rhombohedral COTi$_2$ (R$\bar{3}$m), -1% biaxial strain in the (11-20) plane
functional: MACE-MPA-0 (machine-learned potential)
volume: 10.0 Å³ per atom

B2 RhY (Pm$\bar{3}$m)
functional: optB86b-vdW
volume: 19.7 Å³ per atom
experimental value: volume = 19.77 Å³/atom (diffraction)

tetragonal AsMgNa (P4/nmm), -1.2% biaxial strain in the (001) plane
functional: PBE+D3(BJ)
volume: 21.9 Å³ per atom
experimental value: unstrained AsMgNa (P4/nmm): volume = 23.18 Å³/atom (diffraction)

dhcp palladium
functional: EAM (force field)
volume: 14.8 Å³ per atom
experimental value: Pd (Fm-3m): volume = 14.71 Å³/atom (diffraction)

ZrTiSiGe (Pmmm)
functional: DFT-PBEsol
volume: 16.5 Å³ per atom

perovskite barium stannate, started as Pmmm
functional: rigid-ion Morse (force field)
volume: 14.0 Å³ per atom
experimental value: volume = 13.87 Å³/atom (diffraction)

hexagonal CuIn$_2$Ni$_3$ (P$\bar{6}$m2), -1% biaxial strain in the (0001) plane
functional: DFT-PBEsol
volume: 15.2 Å³ per atom

monoclinic IrSi$_8$Ti$_4$W$_3$ (Pm), +2% uniaxial strain along [010]
functional: DFT-PBEsol
volume: 14.2 Å³ per atom

W2MoCrC4 (Pmm2), Pmm2 order with 22% unlike pairs
functional: DFT-PBEsol
volume: 9.8 Å³ per atom

rhombohedral ordered ZnSe$_{0.5}$Te$_{0.5}$ (R3m), +0.5% biaxial strain in the (0001) plane
functional: PET-OMat-S (machine-learned potential)
volume: 26.8 Å³ per atom

monoclinic N$_2$O$_3$Rb$_2$SSe$_2$ (Pm), +1.6% biaxial strain in the (001) plane
functional: MACE-MPA-0+D3(BJ) (machine-learned potential)
volume: 24.2 Å³ per atom

monoclinic ordered Hg$_{0.5}$Cd$_{0.5}$Se$_{0.5}$Te$_{0.5}$ (Pm)
functional: Stillinger-Weber (force field)
volume: 30.8 Å³ per atom

rhombohedral AsCd$_2$Cl (R3m)
functional: SevenNet-l3i5+D3(BJ) (machine-learned potential)
volume: 29.1 Å³ per atom

tetragonal ordered Sn$_{0.2}$Si$_{0.8}$C (I$\bar{4}$), at 3 GPa
functional: PET-OMat-S (machine-learned potential)
volume: 11.3 Å³ per atom

Al2PSb (P4/mmm), at 6 GPa
functional: DFT-PBEsol
volume: 18.6 Å³ per atom

TiNbC2 (P4/mmm)
functional: DFT-PBE
volume: 10.8 Å³ per atom